tetragonal Ca2CdWO6 [I4/m, no. 87], at 6 GPa | r²SCAN | volume 12.4 Å³/atom
GaAl2P2Sb [I-4m2] | PBEsol | shear modulus (Hill average) 39.22 GPa | Young's modulus (Hill average) 99.62 GPa | elastic constant C11 133.2 GPa | elastic constant C12 29.10 GPa | elastic constant C13 53.65 GPa
MgAu2Se4 [I41/a] | PBEsol (remark: doubtful: the gap is so narrow that the bands may be inverted) | hole mass (harmonic mean over directions) 0.741 m_e
defect stannite zinc selenogallate [I-42m, no. 121] | PBEsol | formation energy -0.61 eV/atom
rhombohedral LiSnAs [R-3m, no. 166], -1% biaxial strain parallel to (10-10) | LDA | energy relative to the unstrained cell 1.307 meV/atom | mean in-plane stress, positive in tension -0.884 GPa
tetragonal Pt5Au4 [I4/mmm, no. 139] | BEEF-vdW | volume 17.0 Å³/atom
tetragonal Mo4IrRh3 [I4/mmm, no. 139] | LDA | density of states within about 0.4 eV of the Fermi level 0.651 states/eV per atom
orthorhombic PdSbAs [Pmn21, no. 31], +0.8% biaxial strain parallel to (001) | r2SCAN-L | density of states within about 0.2 eV of the Fermi level 0.405 states/eV per atom | energy relative to the unstrained cell 1.506 meV/atom | mean in-plane stress, positive in tension 1.404 GPa
In2Al5P3As4 [R3m], -4.5% uniaxial strain along [0001], other dimensions held | r²SCAN | computed smallest direct gap 1.929 eV
Ge3Si5 [P-4m2], +3.6% biaxial strain in the (110) plane | Tersoff (force field) | volume 21.8 Å³/atom
orthorhombic K2PtO2 [Cmc21, no. 36] | r²SCAN | static dielectric constant 8.1
rhombohedral Lu2YBiO6 [R3, no. 146] | r²SCAN | static dielectric constant 25.2
ferroelectric LiTaO3 [R3c], -0.8% biaxial strain in the (10-10) plane | r2SCAN+D3(BJ) | mean electronic relative permittivity 4.646 | long-wavelength refractive index (mean over directions) 2.155 [observed: unstrained LiTaO3 (R3c): electronic permittivity = 4.497 (single crystal, in the basal plane, 300 K, polarized infrared reflectivity); unstrained LiTaO3 (trigonal, R3c): refractive index = 2.176 (at 633 nm)]
tetragonal Y2ScInN4 [P4mm, no. 99], -1% biaxial strain parallel to (001) | PBEsol | energy relative to the unstrained cell 2.815 meV/atom | mean in-plane stress, positive in tension -3.297 GPa
cubic Sr2HfAlO6 [Fm-3m, no. 225] | PET-OMAD-S (machine-learned potential) | volume 12.2 Å³/atom
monoclinic KMgBO3 [C2/c, no. 15] | r²SCAN | volume 11.6 Å³/atom [observed: KMgBO3 (P213): volume = 13.30 Å³/atom (295 K, diffraction)]
monoclinic Be2Zn2Te3Se [Pm, no. 6] | HSE06 | computed band gap 2.41 eV
orthorhombic CsKPt3Se4 [Fmm2, no. 42] | HSE06 | highest zone-centre vibration of the computed cell 240.8 cm⁻¹ | energy of mixing from K2Pt3Se4 and Cs2Pt3Se4 in the Fmmm structure 2.581 meV/atom
CaYAuAg [F-43m] | LDA | formation energy -0.62 eV/atom
orthorhombic Cd3Hg2S4Te [Imm2, no. 44] | LDA | volume 26.2 Å³/atom
Cd6Te5Se [Cm] | HSE06 | lowest optical phonon at the zone centre (negative if imaginary) 28.46 cm⁻¹
monoclinic SnGeAs2 [Cm, no. 8] | r2SCAN+D3(BJ) | electron effective mass 0.10 m_e
monoclinic Sr3CaHg8 [Cm, no. 8] | PBEsol | density of states within about 0.4 eV of the Fermi level 0.566 states/eV per atom | highest zone-centre vibration of the computed cell 163.1 cm⁻¹
Sn4S5Te3 [P3m1] | LDA | density of states within about 0.4 eV of the Fermi level 0.390 states/eV per atom
triclinic GeTeI [P-1, no. 2] | r2SCAN+D3(BJ) | highest zone-centre vibration of the computed cell 277.5 cm⁻¹
Ta5Cr [P-3m1] | HSE03 | computed band gap 0.00 eV
tetragonal Cu2CdZnO4 [I-42m, no. 121] | PBEsol | volume 11.0 Å³/atom
orthorhombic Sr3SnS4 [Pmm2, no. 25], at 6 GPa | vdW-DF (remark: doubtful) | volume 25.8 Å³/atom
cubic MgIrCuGa [F-43m, no. 216] | rVV10+SOC | bulk modulus 128 GPa
tetragonal PtRh2 [I4/mmm, no. 139] | PBEsol | bulk modulus 293 GPa [observed: Rh0.66Pt0.33 (fcc solid solution, Fm-3m): bulk modulus = 259 GPa (300 K, synchrotron XRD in diamond anvil cell)]
rhombohedral PdNiSn4 [R-3m, no. 166], at the lattice parameters of CoNiSn4 | r²SCAN | density of states within about 0.2 eV of the Fermi level 0.338 states/eV per atom
tetragonal YBiO2I2 [P4mm, no. 99], +2% biaxial strain parallel to (001) | HSE06+D3(BJ) | computed smallest direct gap 2.956 eV | energy relative to the unstrained cell 8.231 meV/atom | mean in-plane stress, positive in tension 2.814 GPa